Calculated properties

We ran r2SCAN+U+rVV10 on the (01-12) facet of InCr(BO3)2 (R-3) and found that its surface energy is 1.45 J/m2.
We ran r²SCAN on NdTiGe (P4/nmm) and found that its heat of formation is -0.75 eV/atom.
We ran r²SCAN on CsPt2Se3 (R-3m) and found that its crystal density is 7.28 g/cm3, its energy above the lowest-energy combination of other phases is -41 meV atom⁻¹ and its cohesive energy of the solid is 4.06 eV/atom.
When aluminum orthoarsenate (I-4) is calculated with r²SCAN, the heat of formation is -2.16 eV/atom. Measurements on AlAsO4 (P3121) find a formation enthalpy of -1431.1 kJ/mol (298.15 K).
When ScO2 (C2/m) is calculated with r²SCAN, the G-modulus is 95 GPa and the modulus of elasticity is 244 GPa.
When YInTe3 (Ama2) is calculated with HSE, the computed band gap Eg is 1.43 eV.
We ran r²SCAN on the (061) facet of Tb2Mg3Ni2 (Cmmm) (no spin) and found that its surface energy is 1.04 J/m2.
When Mg2CdSe3 (Cmc21) (carriers: holes) is calculated with a thermal average over PBEsol's bands (fitted to HSE06's, with spin-orbit coupling), the hole conductivity effective mass (HSE06 bands) is 1.356 m0.
When SrCoRuO3(O2) (P21/c) is calculated with r2SCAN+U, the heat of formation is -1.50 eV/atom.
We ran r²SCAN on Sc5Pt4Hg (P4/mmm) and found that its G-modulus is 40 GPa and its modulus of elasticity is 110 GPa.
When the (10-1) facet of Ag3Cd2 (C2/m) is calculated with r²SCAN, the surface energy is 0.98 J/m2.
We ran the bands' velocities (r2SCAN, with PBEsol's spin-orbit correction) on Y2Pt (Pnma) and found that its intraband plasma energy at the r2SCAN level is 2.12 eV.
When Sc4PdZn3 (P4/mmm) is calculated with r²SCAN, the computed band gap Eg is 0.00 eV.
We ran TASK on sulvanite-type copper vanadium telluride (P-43m) and found that its computed Eg^dir − Eg (TASK) is 0.28 eV.
When dilithium oxide (Fm-3m) is calculated with r2SCAN0, the computed band gap Eg is 7.90 eV. Measurements on it find a band gap of 8.0 eV.
We ran r²SCAN on Sc2Pd5Ag (Pbam) and found that its compression modulus is 151 GPa.